CsNdS<sub>2</sub> [P6<sub>3</sub>/mmc]
functional: r²SCAN+rVV10
atomic volume: 30.8 Å³/atom

CaMo<sub>4</sub>Na<sub>3</sub>O<sub>16</sub>Tb [P-1]
functional: DFT (r2SCAN)
atomic volume: 15.0 Å³/atom

Ga<sub>5</sub>Pd<sub>2</sub>Sr [Immm]
functional: DFT (r2SCAN)
atomic volume: 18.8 Å³/atom

NbSnTi<sub>2</sub> [Fm-3m]
functional: DFT (r2SCAN)
atomic volume: 17.8 Å³/atom

BCa<sub>2</sub>N [C2/m]
functional: DFT (r2SCAN)
atomic volume: 19.8 Å³/atom

BiRuSb14Te24 [Cm]
functional: r²SCAN+rVV10
atomic volume: 32.2 Å³/atom

delafossite AgInO<sub>2</sub> [R-3m]
functional: DFT (r2SCAN)
atomic volume: 14.8 Å³/atom
observed: volume = 14.63 Å³/atom (diffraction)

Y3InO6 [R-3]
functional: DFT (r2SCAN)
atomic volume: 14.5 Å³/atom

GeRh<sub>5</sub>Si<sub>2</sub> [Pbam]
functional: DFT (r2SCAN)
atomic volume: 13.6 Å³/atom

ZnRuO4 [Cmmm]
functional: r²SCAN+rVV10
atomic volume: 10.5 Å³/atom

SnSbTe3 [P21/m]
functional: r²SCAN+rVV10
atomic volume: 32.6 Å³/atom

BiInO4 [P2/c]
functional: hybrid DFT (HSE06)
atomic volume: 12.9 Å³/atom

Hf<sub>5</sub>MgN<sub>6</sub> [C2/m]
functional: DFT (PBEsol)
atomic volume: 11.2 Å³/atom

GaGe<sub>7</sub>Sc<sub>16</sub>Se<sub>32</sub> [P-43m]
functional: HSEsol
atomic volume: 24.8 Å³/atom

Hf<sub>2</sub>OZr<sub>2</sub> [P4/mmm]
functional: DFT (LDA)
atomic volume: 17.4 Å³/atom

Hf3NbMn8 [P3m1]
functional: DFT (r2SCAN)
atomic volume: 15.6 Å³/atom